- 1T-PtSe2 (space group P-3m1), Bi substituting for Pt, 1 in 9: r²SCAN+D3(BJ) lattice constant a 3.737 Å, lattice constant c 5.567 Å, mean distance from the doped site to its 6 nearest neighbours 2.776 Å, change in volume per atom 6.192 %
- (001)-oriented LiCeSn2 surface (space group Cmcm), 6.8 Å thin film: PBEsol density of states within about 0.2 eV of the Fermi level 2.765 states/eV per atom, spin polarisation near the Fermi level 74.51 %, largest spin moment on one atom 0.697 μB
- (110)-oriented V4MoPt5 surface (space group P4/mmm), 7.6 Å thin film: HSEsol density of states within about 0.2 eV of the Fermi level 0.802 states/eV per atom
- (010)-oriented SrLaCuSe3 surface (space group P2_1/m), 10.3 Å thin film: PBEsol ionization energy 4.78 eV
- Ag2In2STe3 (space group C2), Se_S defect, sublattice concentration 1/4: SCAN+rVV10 calculated widest gap near the Fermi level 0.368 eV, calculated gap between filled and empty levels 0.368 eV
- (11-20)-oriented Ba2IrNiZn6 surface (space group R-3m), 9.9 Å thin film: r2SCAN density of states within about 0.2 eV of the Fermi level 0.434 states/eV per atom
- YNb2Pd9 (space group P4/mmm), W substituting for Nb, 1 in 8: HSE06 density of states within about 0.4 eV of the Fermi level 0.706 states/eV per atom
- (11-20)-oriented Li2MgZnN2 surface (space group R3m), 5.2 Å thin film: r2SCAN surface energy 1.40 J/m²
- (010)-oriented BeHgS2 surface (space group Pmn2_1), 15.3 Å thin film: r2SCAN electron affinity 4.14 eV
- SiGe (space group C2), Sn_Ge defect (site 2 of 3), sublattice concentration 1/15: r2SCAN lattice constant a 12.46 Å, lattice constant b 5.577 Å, lattice constant c 8.815 Å, mean distance from the doped site to its 4 nearest neighbours 2.580 Å, change in volume per atom 1.542 %
- (100)-oriented CaPtAuAl2 surface (space group P4/nmm), 4.3 Å thin film: HSE06 calculated band gap 0.00 eV
- BeZnSiGeAs4 (space group I-4): r2SCAN formation energy -0.26 eV per atom
- (001)-oriented Fe4Pd4Ni surface (space group I4/mmm), 3.6 Å thin film: HISS calculated band gap 0.00 eV
- Hf4Ta4TeSe3 (space group I4mm): r²SCAN+D3(BJ) density of states within about 0.4 eV of the Fermi level 0.545 states/eV per atom, energy of mixing from HfTaSe and HfTaTe in the P4/nmm structure 3.396 meV/atom
- Ti2PBi (space group P6_3/mmc), C_P defect, sublattice concentration 1/8: PBEsol substitution energy 1.36 eV
- Mg3Sc3Pd2Au (space group P-62m): PBEsol bulk modulus 86 GPa
- Li2ThAs2 (space group P-3m1), Se_As defect, sublattice concentration 1/18: HSE06 (remark: doubtful: it includes the strain energy of another functional's geometry) substitution energy -0.63 eV
- CrCoPt2 (space group P4/mmm): r2SCAN (remark: doubtful: the cell isn't fully relaxed) volume 13.9 Å³ per atom; vs experimental value: volume = 13.66 Å³/atom (diffraction)
- Ra2SrCd6As6 (space group P-31m): r2SCAN electron effective mass 0.05 electron masses
- Sr5Si2As (space group Fmmm), Sn_As defect, sublattice concentration 1/4: r2SCAN lattice constant a 11.53 Å, lattice constant b 11.52 Å, lattice constant c 15.56 Å, mean distance from the doped site to its 10 nearest neighbours 3.557 Å, change in volume per atom 1.967 %
- CaCr2Se4 (space group P2/m), Ti_Cr defect (site 2 of 2), sublattice concentration 1/8: PBEsol (remark: doubtful: the moment doesn't fit the electron count, so bands are partly filled on this k-mesh) net spin moment of the cell 21.65 μB, largest spin moment on one atom 2.923 μB
- ZnBr2 (space group I-42d): HSE12 calculated smallest direct gap 5.016 eV
- Pb7S5Se2 (space group R-3m), neutral V_Se defect, vs. pure elements, 42 atoms/cell: PET-OMAD-S (machine-learned potential) formation energy 2.11 eV
- SnGe6 (space group R-3m), neutral V_Ge defect (site 5 of 6), 42-atom host supercell: HSE06 density of states within about 0.4 eV of the Fermi level 0.134 states/eV per atom